rhombohedral Pb4CdS5 (space group R-3m, #166) was studied in r2SCAN, where its lowest optical-branch frequency at the BZ center (negative for an imaginary mode) equals 31.97 cm⁻¹. Within PBEsol, tetragonal CrCo4 (space group I4/m, #87) (remark: doubtful) is found to have a volume of 10 Å³ per atom. Within revTPSS, monoclinic InAl2PAs2 (space group Cm, #8) is found to have an electron band mass of 0.32 m_e. Within HISS+SOC, cubic AuSnSb (space group F-43m, #216) is found to have a theoretical electronic band gap of 0.0 eV. Within PBEsol, tetragonal ordered SrSe0.5Te0.5 (space group P4/mmm, #123) (remark: without LO-TO splitting) is found to have a highest Γ-point phonon frequency of 154 cm⁻¹. Within AM05, monoclinic CO2 (space group C2, #5) (-1% (001) biaxial strain) is found to have a theoretical lowest direct bandgap of 7.752 eV. orthorhombic WRu2Ir (space group Ama2, #40) was studied in PBEsol, where its ΔEf equals -0.2 eV per atom. Within PBEsol, orthorhombic CsPbBr3 is found to have a lowest optical-branch frequency at the BZ center (negative for an imaginary mode) of 18.68 cm⁻¹. Within PBEsol, NaBiSSe (space group R3m) is found to have a ΔEf of -0.8 eV per atom. tetragonal ordered Mg0.25Cd0.5Hg0.25S (space group I-42m, #121) (+1% biaxial strain in (001), no Poisson relaxation) was studied in r2SCAN, where its static relative permittivity equals 11. trigonal TiTaAlC (space group P-3m1, #164) was studied in r2SCAN, where its theoretical electronic band gap equals 0.0 eV. orthorhombic NbW2C2N (space group Amm2, #38) was studied in PBEsol (remark: without LO-TO splitting), where its highest Γ-point phonon frequency equals 662 cm⁻¹. hexagonal Ti4GaSnN2 (space group P-6m2, #187) was studied in PBEsol, where its compression modulus equals 166 GPa. Within r2SCAN, rhombohedral La2GaNiO6 (space group R-3, #148) is found to have a lowest optical-branch frequency at the BZ center (negative for an imaginary mode) of -182.3 cm⁻¹. Within r2SCAN, hexagonal NbPdSi (space group P63/mmc, #194) is found to have an average DOS within approximately ±0.2 eV of the Fermi level of 0.474 states/eV per atom, a Drude plasma energy ħω_p averaged over directions of 3.239 eV, a basal-plane Drude plasma energy ħω_p of 3.103 eV, a Drude plasma frequency for light polarized along c of 3.495 eV, a product of resistivity and electron mean free path, averaged over directions of 18.44 10⁻¹⁶ Ω m² and a (ρλ)_ab of 20.23 10⁻¹⁶ Ω m². Within LDA, tetragonal Cs2PbBr3I (space group I4mm, #107) (remark: doubtful) is found to have a one-third of the trace of the high-frequency dielectric tensor of 3.950 and a n_avg (long-wavelength limit, mean over directions) of 1.988. Ge3Si (space group R3m) (+1% biaxial strain in the (0001) plane) was studied in PBEsol, where its theoretical lowest direct bandgap equals 0.230 eV. Within HSE06, trigonal Mg2SiO4 (space group P-3m1, #164) is found to have a theoretical electronic band gap of 6.7 eV. In experiments on Mg2SiO4 (forsterite, Pnma), the band gap is 7.8 eV. RbCl2F (space group P4/mmm) (+0.5% uniaxial strain along [100]) was studied in HSE06, where its cell length c equals 7.006 Å, its ρ equals 2.600 g/cm3, its ⟨dNN⟩ equals 2.343 Å, its d_min(Cl–first shell) equals 2.029 Å, its longest Cl bond length in the first coordination shell equals 2.029 Å and its average Poisson strain equals -0.102 %. trigonal Sn2GeC9 (space group P3m1, #156) was studied in r2SCAN, where its ΔEf equals 1.0 eV per atom. orthorhombic BaSnSeTe (space group Pmm2, #25) was studied in HSE06, where its theoretical electronic band gap equals 0.8 eV. Within r2SCAN, tetragonal LiKSO4 (space group I-4, #82) (remark: without LO-TO splitting) is found to have a highest Γ-point phonon frequency of 1126 cm⁻¹. AlGa2P2Sb (space group Cm) (+2% biaxial strain in the (100) plane) was studied in PBEsol, where its lowest optical-branch frequency at the BZ center (negative for an imaginary mode) equals 71.92 cm⁻¹. hexagonal NbIrCo (space group P63/mmc, #194) (+3.6% uniaxial strain parallel to [11-20]) was studied in r2SCAN, where its volume equals 14 Å³ per atom. Within r2SCAN+D4, monoclinic Sr2P2O7 (space group C2/m, #12) (sheared by +1.12% between the [001] and [010] axes) is found to have a theoretical lowest direct bandgap of 5.865 eV. baddeleyite-type TiO2 (sheared by +4.5% between the [100] and [010] axes) was studied in PBEsol+U, where its theoretical lowest direct bandgap equals 2.717 eV. Experiment gives unstrained TiO2 (anatase, I41/amd) a smallest direct gap of 3.5 eV. Within r2SCAN, tetragonal YTi2TaO8 (space group I-4m2, #119) is found to have an electron band mass of 1.09 m_e. Within TASK, Sc3CoPd2 (space group P4/mmm) is found to have an average DOS within approximately ±0.2 eV of the Fermi level of 0.474 states/eV per atom, a degree of spin polarisation around EF of 0.37 % and a maximum local spin moment of 1.231 Bohr magnetons. Within PBEsol, MgYIr2Ga2 (space group P-3m1) is found to have a C33 of 131.0 GPa, a C44 of 62.34 GPa, a Poisson's ratio (Voigt–Reuss–Hill average) of 0.288, a polycrystalline longitudinal elastic wave velocity vl of 4.379 km s⁻¹, a polycrystalline shear wave velocity of 2.388 km s⁻¹ and a Debye temperature from elastic constants of 307.1 K. Within PBEsol, GaAl2As2Sb (space group I-4m2) (remark: without LO-TO splitting) is found to have a highest Γ-point phonon frequency of 365 cm⁻¹. Within r2SCAN+D3(BJ), cotunnite-type ZrO2 (space group Pnma, #62) (remark: without LO-TO splitting) is found to have a highest Γ-point phonon frequency of 698 cm⁻¹. As measured, ZrO2 (monoclinic, P21/c) has a highest zone-centre phonon of 753 cm⁻¹ (powder, Raman spectroscopy). Within evGW0@r2SCAN, stannite Cu2HgSiTe4 (space group I-42m) (+0.8% uniaxial strain along [100]) is found to have a theoretical electronic band gap of 0.5 eV.